Calculated properties

| Crystal | Space group | Case | Theory | Result | expt. |
|---|---|---|---|---|---|
| CsPbBr₃ | I4/mcm | - | DFT (PBE) | V/N 42.1 Å^3/atom | CsPbBr3 (Pnma): volume = 39.83 Å³/atom (diffraction) |
| PdCdInZn | P4mm | - | MACE-MPA-0 (machine-learned potential) | G_Hill 16.23 GPa; Hill-averaged Young's modulus 45.25 GPa; elastic stiffness constant C11 74.28 GPa; elastic stiffness constant C12 68.72 GPa; elastic stiffness constant C13 62.69 GPa; elastic stiffness constant C33 114.7 GPa | - |
| CeMg | Pm-3m | +1.6% uniaxial deformation along [001] | DFT (PBEsol) | crystal density 5.137 g cm⁻³; mean nearest-neighbor separation 3.256 Å; minimum first-shell distance around Mg 3.256 Å; maximum first-shell bond length around magnesium 3.256 Å; average strain perpendicular to the loading direction -0.694 % | - |
| Ca3P4 | Fdd2 | - | r2SCAN meta-GGA | crystal density 2.584 g cm⁻³; mean nearest-neighbor separation 2.509 Å; unit-cell parameter a 13.70 Å; b 16.48 Å; lattice constant c 5.557 Å; mean bond length between the Ca site and its 8 nearest neighbours 2.993 Å | - |
| HfZr₃Si₄ | Pm | under +3.6% shear between [100] and [010] | PET-OMat-S (machine-learned potential) | energy difference ΔE with respect to the unstrained lattice 5.023 meV per atom; shearing stress 2.568 GPa | - |
| Hf₂ZrSnO₈ | R3m | - | SevenNet-l3i5 (machine-learned potential) | V/N 11.2 Å^3/atom | - |
| HfZrGe2O8 | P2 | - | r2SCAN meta-GGA | V/N 10.7 Å^3/atom | - |
| YInAlN₃ | I4mm | fixed YInGaN₃ cell | DFT (PBE) | directionally averaged hole effective mass (harmonic mean) 0.252 m_e | - |